zinc-blende SrO (space group F-43m) | PBEsol | calculated band gap 2.5 eV; vs lab value: SrO (rocksalt, Fm-3m): band gap 6.1 eV (powder, O K-edge XES and XAS)